Calculated properties

At the DFT-HSE06 level, Cu2HgSSe3Si [No. 8] shows a calculated electronic band gap of 1.17 eV.
At the DFT (LDA) level, GaPt6Ta [No. 123] shows a calculated electronic band gap of 0.00 eV.
At the sX-LDA level, Ag2CuAsSe4 [Ama2] shows a calculated electronic band gap of 0.00 eV.
According to DFT-HSE06, CuV3 [No. 65] has a calculated electronic band gap of 0.00 eV.
At the DFT-r2SCAN level, GePdTi [No. 62] (under biaxial strain of -1.5% in the (100) plane, other dimensions fixed) shows a calculated electronic band gap of 0.00 eV.
According to DFT (LDA), O5Sc2Zn2 [No. 164] has a calculated electronic band gap of 2.86 eV.
According to DFT-PBEsol, Ag2PbS4Sn [No. 23] (remark: doubtful: it relaxed to a cell whose proportions differ from the given one's by over 8%) has a calculated electronic band gap of 0.12 eV.
At the ωB97X level, SSe2TeZn4 [No. 115] shows a calculated electronic band gap of 6.75 eV.
At the AM05 level, Cd6PtSr [No. 123] (cell parameters taken from SrPtIn6) shows a calculated electronic band gap of 0.00 eV.
According to sX-LDA, CN2OSe2 [No. 19] has a calculated electronic band gap of 1.52 eV.
At the N12-SX level, Mg2O3V [No. 71] shows a calculated electronic band gap of 3.37 eV.
In the lab, PtAl (P213) shows a band gap of 0 eV (cubic chiral B20 (FeSi type), metallic, no gap). According to BEEF-vdW, B20 PtAl [P213] has a calculated electronic band gap of 0.00 eV.
According to DFT-HSE06, AlPd6Ta [No. 123] (+2% [001] uniaxial strain) has a calculated electronic band gap of 0.00 eV.
According to BEEF-vdW, MgCoGaO4 [Imma] has a calculated electronic band gap of 0.54 eV.
According to PBEsol+SOC, Co4CuZr [No. 216] (spin-parallel state) has a calculated electronic band gap of 0.00 eV.
According to DFT-HSE06, AlIrLiV [No. 216] (cell parameters taken from LiTaIrAl) has a calculated electronic band gap of 0.89 eV.
At the DFT-PBEsol level, NbV2Sn6 [C222] shows a calculated electronic band gap of 0.00 eV.
According to DFT-HSE06, Al3Mn2Pt [No. 47] (uudd state) has a calculated electronic band gap of 0.00 eV.
Experiment gives Sr2Cu2ZnO2S2 (I4/mmm) a band gap of 2.7 eV. According to LDA+U, Sr2Cu2ZnO2S2 [I4/mmm] has a calculated electronic band gap of 1.96 eV.
According to DFT-HSE06, MgS2Zn [No. 115] (+0.75% isotropic strain within the (001) plane) has a calculated electronic band gap of 3.72 eV.
According to r2SCAN+SOC, Pd2V [No. 71] has a calculated electronic band gap of 0.00 eV.
At the DFT-HSE06 level, Ni2PtRu6 [No. 164] (under 1.5 GPa pressure) shows a calculated electronic band gap of 0.00 eV.
At the DFT-PBEsol level, CuNi3 [No. 25] shows a calculated electronic band gap of 0.00 eV.
At the SG4 level, Nb3CoNi2Si3 [P3m1] shows a calculated electronic band gap of 0.00 eV.
Experimentally, Ba2BiO6Ta (R-3) has a band gap of 3.2 eV (film, 40 nm, optical absorption). According to GW (G0W0 from HSE06), monoclinic Ba2BiO6Ta (uniaxially strained by +1.5% along [001], zero transverse strain) has a calculated electronic band gap of 3.78 eV.
According to GW (G0W0 from r2SCAN), SeTe4Zn5 [No. 8] (+1% [001] uniaxial strain) has a calculated electronic band gap of 2.29 eV.
At the DFT-r2SCAN level, Mn5Sn6 [Immm] (remark: not the ground state; doubtful: it relaxed to a cell whose proportions differ from the given one's by over 8%) shows a calculated electronic band gap of 0.00 eV.
At the rev-vdW-DF2 level, AgBr6Se2 [No. 2] (under 1 GPa pressure) shows a calculated electronic band gap of 0.00 eV.
According to HSE12s, O6PtY2Zn [No. 12] has a calculated electronic band gap of 3.97 eV.
Experimentally, unstrained Ba2S3Zn (Pnma) has a band gap of 3.18 eV (powder, optical absorption spectrum). According to HISS, Ba2S3Zn [No. 62] (under biaxial strain of +1.6% in the (001) plane, other dimensions fixed) has a calculated electronic band gap of 3.31 eV.
According to DFT-HSE06, Mg4Pt3Zn [No. 123] has a calculated electronic band gap of 0.00 eV.
At the DFT (LDA) level, C5H4N2O3Se2 [No. 2] (cell parameters taken from C5H4N2O3S2) shows a calculated electronic band gap of 2.03 eV.